{"formula": "Pb2ThXeO4", "sg": "P4/mmm", "xc": "DFT-HSE06", "computed minimum direct band gap [eV]": 3.34}
{"formula": "SbAsTe2I2", "sg": "Cm", "xc": "r2SCAN+rVV10", "ρ [g/cm^3]": 5.78, "ΔE vs. competing phases [meV atom⁻¹]": 7, "atomization energy per atom [eV/atom]": 2.48}
{"formula": "Pd6Au2B", "sg": "Fm-3m", "xc": "DFT-r2SCAN", "ρ [g/cm^3]": 13.03, "atomization energy per atom [eV/atom]": 4.39, "D(EF) [per eV per atom]": 0.29}
{"formula": "CoZnAs", "sg": "P4/nmm", "xc": "DFT-r2SCAN", "remark": "the magnetic order is undecided", "site magnetic moment (max.) [Bohr magnetons]": 0.90, "magnetisation μ0M [T]": 0.00, "absolute spin polarisation at the Fermi level [%]": 0.0, "FM stabilisation energy against the most favourable competing order [meV per magnetic atom]": -4}
{"formula": "rhombohedral CsGeBr3", "sg": "R3m", "xc": "DFT-r2SCAN", "net magnetic moment μ [μB/atom]": 0.00}
{"formula": "Sm2O3", "sg": "C2/m", "xc": "DFT-PBE", "V/N [Å³/atom]": 15.3, "measured": "volume 14.97 Å³/atom (diffraction)"}
{"formula": "Pd15Tl4Pb", "sg": "P4/mmm", "xc": "DFT-r2SCAN", "ρ [g/cm^3]": 13.09, "ΔE vs. competing phases [meV atom⁻¹]": 30, "atomization energy per atom [eV/atom]": 3.86, "D(EF) [per eV per atom]": 0.79}
{"formula": "Y4RhC2O", "sg": "P63/mmc", "xc": "DFT-r2SCAN", "ρ [g/cm^3]": 6.07, "ΔE vs. competing phases [meV atom⁻¹]": 131, "atomization energy per atom [eV/atom]": 6.18, "D(EF) [per eV per atom]": 0.14}
{"formula": "ZrSe2S", "sg": "P21/m", "xc": "DFT-r2SCAN", "net magnetic moment μ [μB/atom]": 0.00}
{"formula": "YScGe", "sg": "Pnma", "xc": "DFT-r2SCAN", "ρ [g/cm^3]": 4.93, "ΔE vs. competing phases [meV atom⁻¹]": -28, "atomization energy per atom [eV/atom]": 4.86, "D(EF) [per eV per atom]": 0.44}
{"formula": "ε-MoO3", "xc": "r2SCANh", "computed minimum direct band gap [eV]": 4.17, "ρ [g/cm^3]": 4.61, "ΔE vs. competing phases [meV atom⁻¹]": 25, "measured": "MoO3 (Pnma): density 4.7 g/cm³ (298 K); MoO3 (orthorhombic alpha-MoO3, Pnma): smallest direct gap 3.2 eV (nanostructure, diffuse reflectance spectroscopy)"}
{"formula": "RhSbO4", "sg": "I41md", "xc": "DFT-r2SCAN", "high-frequency dielectric constant ε∞ (r2SCAN)": 6.73}
{"formula": "Er2NiSb2", "sg": "P4/nmm", "xc": "DFT-r2SCAN", "V/N [Å³/atom]": 23.8}
{"formula": "layered perovskite K2NiF4", "xc": "r2SCAN+rVV10", "site magnetic moment (max.) [Bohr magnetons]": 1.68, "magnetisation μ0M [T]": 0.00, "FM stabilisation energy against the most favourable competing order [meV per magnetic atom]": -83, "measured": "ordered moment 2 μB (K2NiF4 type, for Ni)"}
{"formula": "NaAlSi", "sg": "F-43m", "xc": "DFT-r2SCAN", "net magnetic moment μ [μB/atom]": 0.00}
{"formula": "half-Heusler TiNiSi", "xc": "DFT-PBE", "ρ [g/cm^3]": 5.15, "atomization energy per atom [eV/atom]": 5.63}
{"formula": "ZnCN2", "sg": "Fdd2", "xc": "r2SCAN+rVV10", "ρ [g/cm^3]": 3.42, "atomization energy per atom [eV/atom]": 4.88}
{"formula": "CsBaBiSnTe5", "sg": "Cmc21", "xc": "DFT-HSE06", "computed VBM–CBM gap [eV]": 0.48}
{"formula": "Zr3In", "sg": "Pm-3m", "xc": "DFT-PBE", "ΔHf [eV/atom]": -0.25}
{"formula": "CaMnO3", "sg": "Pm-3m", "xc": "r2SCAN linear response, Monte Carlo", "Néel temperature from linear-response theory [K]": 199, "measured": "CaMnO3 (Pnma): Néel temperature 120 K"}
{"formula": "FeTaSe3", "sg": "P21/m", "xc": "r2SCAN+rVV10", "computed VBM–CBM gap [eV]": 0.00}
{"formula": "Sc5Sb3", "sg": "P63/mcm", "xc": "DFT-PBEsol", "computed VBM–CBM gap [eV]": 0.00}
{"formula": "RbTlBr4", "sg": "I41/a", "xc": "r2SCAN+rVV10", "bulk modulus K [GPa]": 14}
{"formula": "CsReF6", "sg": "P-1", "xc": "DFT-HSE06", "computed VBM–CBM gap [eV]": 1.95}
{"formula": "BiThTe2", "sg": "P-3m1", "xc": "r2SCAN+rVV10", "V/N [Å³/atom]": 39.2}
{"formula": "Fe3CuSb12", "sg": "R-3", "xc": "DFT-r2SCAN", "V/N [Å³/atom]": 24.1}
{"formula": "Ca2AgBiS4", "sg": "Cmmm", "xc": "DFT-r2SCAN", "net magnetic moment μ [μB/atom]": 0.00}
{"formula": "MnCo2Ga5", "sg": "P42/m", "xc": "DFT-r2SCAN", "ρ [g/cm^3]": 7.15, "atomization energy per atom [eV/atom]": 3.54, "D(EF) [per eV per atom]": 0.373}
{"formula": "CsTl2GaF6", "sg": "P21/c", "xc": "DFT-HSE06", "ΔHf [eV/atom]": -2.45}
{"formula": "NaYSi2O4(OH)4", "sg": "P21", "xc": "r2SCAN+rVV10", "ΔHf [eV/atom]": -2.40}
{"formula": "KFe2O3", "sg": "P21/m", "xc": "r2SCAN+U", "remark": "the magnetic order is undecided", "net magnetic moment μ [μB/atom]": 0.17}
{"formula": "Tl3As2Cl9", "sg": "P-3m1", "xc": "r2SCAN+rVV10", "ΔHf [eV/atom]": -1.05}